* HgGaAsBr₂ [Fddd, No. 70]: r2SCAN+rVV10 bulk modulus B 32 GPa
* Rh₂Zn [Immm, No. 71]: r²SCAN net magnetic moment μ 0.27 Bohr magnetons per atom
* LaSc4S6 [C2]: r2SCAN+rVV10 E_form -2.24 eV atom⁻¹
* Sc₅Se₄ [R3̄m, No. 166], (011̄2) surface plane: GGA-PBEsol surface energy γ 0.97 J/m2
* CaZnSbBr [P-3m1], temperature: 900, bands: hse06, carriers: electrons, doping: 19: perturbation theory (r2SCAN) ε_∞ (AMSET input) 7.1
* Na₅NiO₄ [Pbca, No. 61]: r2SCAN+U D_calc 2.86 g cm⁻³, formation energy with respect to competing phases 17 meV per atom
* Mg₃HgTe₄ [P4̄3m, No. 215]: HSE calculated minimum direct band gap 1.99 eV
* Cu₂SiTe₃ [Cc, No. 9]: r2SCAN+rVV10 net magnetic moment μ 0.00 Bohr magnetons per atom
* PrN (praseodymium nitride) [R3m, No. 160]: optB86b-vdW (remark: 4f moments left out) net magnetic moment μ 0.00 Bohr magnetons per atom
* Mg4B4O [P-3m1]: r²SCAN V/N 10.9 Å^3/atom
* Cs₂CdGeSe₄ [C2/c, No. 15]: HSE calculated minimum direct band gap 2.05 eV
* MgHfN₂ [P3m1, No. 156]: r²SCAN E_form -1.57 eV atom⁻¹
* AlGe8Sb [Pmn21]: r2SCAN+rVV10 E_form -0.01 eV atom⁻¹
* Ba₃MgTe₂S₃ [P6₃/m, No. 176]: HSEsol calculated minimum direct band gap 1.34 eV, D_calc 4.92 g cm⁻³, formation energy with respect to competing phases 22 meV per atom
* CuSeO₃ (copper selenite) [Pbca, No. 61], temperature: 300: Boltzmann equation in r2SCAN+U r2SCAN+U average phonon linewidth-to-frequency ratio at room temperature 2.4 %, off-diagonal share of the phonon thermal conductivity at room temperature (Hubbard-corrected r2SCAN) 10 %
* AlNbO4 [I41md], temperature: 300: Boltzmann equation in r2SCAN isotropic average of the lattice thermal conductivity tensor at room temperature (Boltzmann transport, r2SCAN meta-GGA) 6.64 W/(m K), r2SCAN phonon thermal conductivity κ_ph in the direction of poorest heat conduction at room temperature 5.50 W/(m K), κ_L anisotropy (max/min) at room temperature from the r²SCAN phonon BTE 1.30, average relative linewidth ⟨Γ/ω⟩ at room temperature from the r2SCAN phonon Boltzmann equation 3.29 %, wave-like tunneling fraction of the lattice thermal conductivity at room temperature from the Boltzmann transport equation with r2SCAN 10.12 % [lab value: AlNbO4 (C2/m): thermal conductivity = 2 W/(m K) (polycrystal, 90.6% dense, 298 K, laser flash with DSC heat capacity)]